Formula; Space group; Case; Functional; Remark; Result; experiment
AlN; -; freestanding sheet; HSE06; -; ionization potential 6.13 eV; -
Ge₂SSe; Pmm2, #25; -; PET-OMat-S (machine-learned potential); -; heat of formation -0.21 eV atom⁻¹; -
Ga₄In₄SSe₇; P3m1, #156; -; r2SCAN+D3(BJ); -; heat of formation -0.65 eV atom⁻¹; -
Ba2SrMn2O6; I4/mmm; -; PBE+U; -; magnetic moment 0.73 μ_B/atom; -
SrCaTi2O6; I4mm; -; rev-vdW-DF2; -; calculated Eg^dir 1.922 eV; -
α-NaOH; Cmcm, #63; -; PBE; doubtful; direction-averaged hole mass mh (harmonic mean) 1.424 m_0; -
Rb₂FCl; P4/mmm, #123; -; PBEsol; -; atomic volume 29.8 Å3/atom; -
GaAl3O6; R3; -; PW91; -; calculated band-gap energy 4.87 eV; GaAl3O6 (alloy, R-3c): band gap 7.88 eV (film, XPS energy-loss onset)
rhombohedral Al₄C₃; R3̄m, #166; -; revPBE; -; direction-averaged hole mass mh (harmonic mean) 0.741 m_0; -
TaTiBa₂O₆; P4/mmm, #123; -; PBE; -; heat of formation -3.02 eV atom⁻¹; -
Al₃Cu; Pm3̄m, #221; -; PBEsol; -; heat of formation -0.05 eV atom⁻¹; -
Ga₂In₄P₃As₃; Cm, #8; +1.8% shear, axes [001] and [010]; HSE06+D3(BJ); -; calculated band-gap energy 1.00 eV; -
Zn2SSe; R3m; -; HSE06@PBE; -; calculated band-gap energy 2.58 eV; -
Ru₆ThLaB₄; P6/mmm, #191; -; r2SCAN; -; calculated band-gap energy 0.00 eV; -
Ga₅Fe₁₂Nd₂; R3̄m, #166; -; PBE; -; "lattice constant a 8.653 Å; lattice parameter c 12.69 Å"; -
AlInYN₃; P3m1, #156; -; r2SCAN; -; heat of formation -0.92 eV atom⁻¹; -
Na2LiNi3O6; P-1; -; PBE; -; magnetic moment 0.25 μ_B/atom; -
LuYSi₂O₇; C2, #5; +1.6% (001) biaxial strain; vdW-DF2; doubtful; direction-averaged hole mass mh (harmonic mean) 2.507 m_0; -
PdFe₇; Im3̄m, #229; -; EAM (force field); -; "Voigt–Reuss–Hill shear modulus 76.04 GPa; polycrystalline Young's modulus (Hill) 199.4 GPa; elastic constant C11 232.3 GPa; elastic constant C12 147.5 GPa; elastic constant C44 112.4 GPa; Poisson's ratio (Hill) 0.311"; -
SiGe₉; Imm2, #44; -; GFN1-xTB (tight binding); -; elastic-constant Debye temperature TD 312.6 K; -
Al₅P₃As₂; R3m, #160; -; GFN1-xTB (tight binding); -; K0 69 GPa; -
Na3W4O12; Im-3m; -; LDA; -; density of states N(E) averaged over approximately EF ± 0.4 eV 0.168 states/eV per atom; -
Cs2FBr; P4/mmm; -; HSE06@PBE; -; calculated band-gap energy 5.78 eV; -
M'-type TaYO₄; -; -1.5% (100) biaxial strain; MACE-MPA-0 (machine-learned potential); -; atomic volume 12.5 Å3/atom; unstrained TaYO4 (P2/c): volume 12.22 Å³/atom (diffraction)